DFT results

crystal	symmetry	functional	volume per atom [Å^3/atom]	measured
LaHgHfSb3	P2_1/m, no. 11	MACE-MPA-0 (machine-learned potential)	27.8	-
YCuBC	P4/nmm	optB88-vdW	12.7	-
Zn3CdAl4As4O4	P1	r²SCAN	17.0	-
CuSn	P6/mmm, no. 191	optB86b-vdW	19.4	CuSn (P63/mmc): volume 19.33 Å³/atom (diffraction)